Computed values

crystal & symmetry & theory & remark & result & measured \\
\hline
monoclinic Sr₂CaWO₆ & - & r2SCAN meta-GGA & - & calculated lowest direct bandgap 3.63 eV & optical gap 3.6 eV (at room temperature, from the onset of optical absorption) \\
CdZn4S5 & P3m1 & HSE06 hybrid DFT & - & calculated lowest direct bandgap 2.57 eV & CdZn4S5 (alloy, F-43m): band gap 3.25 eV (film, 190 nm, optical absorption) \\
Ho6TaO12 & R-3 & HSE06 hybrid DFT & 4f levels left out & calculated lowest direct bandgap 1.68 eV & - \\
nadorite (PbSbO₂Cl) & - & HSE06 hybrid DFT & - & calculated lowest direct bandgap 2.80 eV & - \\
Cu3PSe3S & Cm & HSE06 hybrid DFT & - & calculated lowest direct bandgap 1.26 eV & - \\
NdPdBi & F-43m & HSE06 hybrid DFT & 4f levels left out & calculated lowest direct bandgap 0.76 eV & - \\
CoAsS (cobalt arsenide sulfide) & P2₁3 & HSE06 hybrid DFT & - & calculated lowest direct bandgap 2.09 eV; calculated E_gap with SO coupling 1.72 eV & CoAsS (cobaltite, Pca21): band gap 0.6 eV (298 K) \\
Sc₄Ga₄O₁₁ & P1 & HSE06 hybrid DFT & - & calculated lowest direct bandgap 2.89 eV; calculated E_gap with SO coupling 2.71 eV & - \\
Ca₂Nb₂O₇ (calcium pyroniobate) & Cmcm & r2SCANh & - & calculated lowest direct bandgap 3.59 eV; calculated E_gap with SO coupling 3.55 eV; ρ 4.31 g cm⁻³; energy above the lowest-energy combination of other phases 46 meV per atom & Ca2Nb2O7 (phase not stated): band gap 4.3 eV (powder), density 4.496 g/cm³ (from XRD lattice parameters) \\
Y₆WO₁₂ & R-3 & HSE06 hybrid DFT & - & calculated lowest direct bandgap 4.60 eV; calculated E_gap with SO coupling 4.44 eV & - \\
SrZnO₂ (strontium zincate) & Pnma & HSE06 hybrid DFT & - & calculated lowest direct bandgap 3.85 eV; calculated E_gap with SO coupling 3.85 eV; ρ 5.57 g cm⁻³; energy above the lowest-energy combination of other phases 0 meV per atom & SrZnO2 (Pnma): band gap 3.95 eV (nanostructure, optical absorption edge) \\
Zn5TeSe4 & I-4m2 & r2SCANh & - & calculated lowest direct bandgap 2.15 eV; calculated E_gap with SO coupling 1.93 eV; ρ 5.37 g cm⁻³; energy above the lowest-energy combination of other phases 15 meV per atom & - \\
Ca₄Al₆O₁₂Te & I-43m & r2SCANh & - & calculated lowest direct bandgap 4.26 eV; ρ 2.79 g cm⁻³; energy above the lowest-energy combination of other phases -3 meV per atom & - \\
In₃GaO₆ & R-3 & HSE06 hybrid DFT & - & calculated lowest direct bandgap 3.14 eV & - \\
KSmS₂ & R-3m & HSE06 hybrid DFT & 4f levels left out & calculated lowest direct bandgap 3.75 eV & - \\
KSb₂Se₄ & P-1 & HSE06 hybrid DFT & - & calculated lowest direct bandgap 2.01 eV & - \\
ZnMnF6 & R-3 & HSE06 hybrid DFT & - & calculated lowest direct bandgap 4.85 eV & - \\
CaSn₂P₂ & P6₃/mmc & HSE06 hybrid DFT & - & calculated lowest direct bandgap 1.61 eV & - \\
Sc₂GeTe₄ & R-3m & r2SCANh & - & calculated lowest direct bandgap 1.61 eV; calculated E_gap with SO coupling 1.32 eV; ρ 5.32 g cm⁻³; energy above the lowest-energy combination of other phases 85 meV per atom & - \\
Ba₅Y₈Mn₄O₂₁ & I4/m & r2SCAN+U & - & calculated lowest direct bandgap 2.39 eV & - \\
Sr2ZnIrO6 & I4/m & HSE06 hybrid DFT & - & calculated lowest direct bandgap 2.03 eV & - \\
Na₃BiO(OH)₄·2H₂O & P-1 & HSE06 hybrid DFT & - & calculated lowest direct bandgap 5.48 eV; calculated E_gap with SO coupling 5.06 eV & - \\
Ba₄In₂O₇ & P2₁/c & HSE06 hybrid DFT & - & calculated lowest direct bandgap 3.73 eV & - \\
Cu2SnTeS2 & Imm2 & HSE06 hybrid DFT & - & calculated lowest direct bandgap 0.82 eV & - \\
Ge₃As₂P & C2/m & HSE06 hybrid DFT & - & calculated lowest direct bandgap 1.74 eV; ρ 4.36 g cm⁻³; energy above the lowest-energy combination of other phases 2 meV per atom & - \\
MgZn₃Te₄ & I-42m & HSE06 hybrid DFT & - & calculated lowest direct bandgap 2.46 eV; calculated E_gap with SO coupling 2.16 eV & MgZn3Te4 (alloy, F-43m): band gap 2.4 eV (UV-vis-NIR transmittance) \\
zinc-blende magnesium telluride & - & HSE06 hybrid DFT & - & calculated lowest direct bandgap 3.28 eV & band gap 3.5 eV (quoted in the Experimental column of Table 1) \\
Ba3Sc2O5Cl2 & I4/mmm & HSE06+D3 & - & calculated lowest direct bandgap 5.44 eV; ρ 5.17 g cm⁻³; energy above the lowest-energy combination of other phases -19 meV per atom & - \\
Cu₂ZrSe₃ & C2/m & HSE06 hybrid DFT & - & calculated lowest direct bandgap 1.28 eV & - \\
RbTbO₂ & R-3m & r2SCANh & 4f levels left out & calculated lowest direct bandgap 5.01 eV; calculated E_gap with SO coupling 4.80 eV & - \\
perovskite YRuO₃ & - & HSE06 hybrid DFT & - & calculated lowest direct bandgap 1.83 eV & band gap 0.07 eV (temperature dependence of resistivity) \\
SrS₂ (strontium disulfide) & I4/mcm & HSE06 hybrid DFT & - & calculated lowest direct bandgap 3.04 eV & - \\